Ni1 V1(112) surface [#141] / r2SCAN / surface energy per unit area: 2.38 J m-2
Nb2 O8 Sn1 Zn1 [#15] / r2SCAN / net magnetic moment μ: 0.00 Bohr magnetons per atom
N3 Ta1 Zn2 [#36] / HSE06+D3 / computed smallest direct gap: 3.64 eV / computed Eg^SOC: 3.55 eV / ρ_calc: 7.93 g/cc / signed distance to the hull of all other phases (positive above): -53 meV atom⁻¹; vs observed: N3 Ta1 Zn2 (alloy, P63mc): band gap = 2.4 eV (film, UV-Vis absorption)
B1 Cu2 In1 S4 [#82] / HSE06 / computed bandgap energy: 2.45 eV
Ba1 O7 P2 Zn1(010) surface [#2] / r2SCAN / E_vac − E_VBM: 7.48 eV
O5 Si1 W1 [#85] / HSE06 / computed smallest direct gap: 4.84 eV / computed Eg^SOC: 4.55 eV
As2 Ba2 Mg1(010) surface [#72] / r2SCAN / E_vac − E_VBM: 2.84 eV
AlB2-type YB2 [P6/mmm] / r2SCAN / cell volume per atom: 12.2 A^3/atom; vs observed: volume = 12.12 Å³/atom (diffraction)
Cd1 Cu2 Ge1 S3 Te1 [#8] / r²SCAN+rVV10 / heat of formation: -0.41 eV/atom
Cu2 Ge1 S1 Te3 Zn1 [#8], Na interstitial defect / a hydrogen-like model (on r²SCAN+rVV10's band mass) (remark: a hydrogen-like estimate) / donor ionization energy: 0.02 eV / ionisation energy of the defect's deepest level with respect to the closer band edge: 0.02 eV
In2 P4 Sn1 Zn1(101) surface [#121] / r2SCAN / surface energy per unit area: 0.84 J m-2
Co4 Zn1 [#87] / r2SCAN / highest magnetic moment on any atom: 1.97 μ_B / Js: 1.51 T / absolute spin polarisation at the Fermi level: 65 % / ferromagnetic stabilization energy relative to the lowest competing magnetic order: 161 meV per magnetic atom
Mg3MoO6 [R3] / derived from HSE06, and from the study of self-trapping (r²SCAN, with the carrier's self-interaction removed), with any spin-orbit correction / computed separation of the self-trapped hole level from the CBM (any SOC correction included in the gap): 1.74 eV
Li3LaAs2 [P-3m1] / HSE06+D3 / cell volume per atom: 17.7 A^3/atom
C6 Nb1 Ta5 [#12], Ni as a dilute alloying solute / r2SCAN / enthalpy of solution of Ni: 1.87 eV / enthalpy of dissolution per Ni atom at saturation: 2.04 eV / misfit volume of Ni: 7.2 Å^3
Al1 Ca1 La1 [#194] / r2SCAN / net magnetic moment μ: 0.00 Bohr magnetons per atom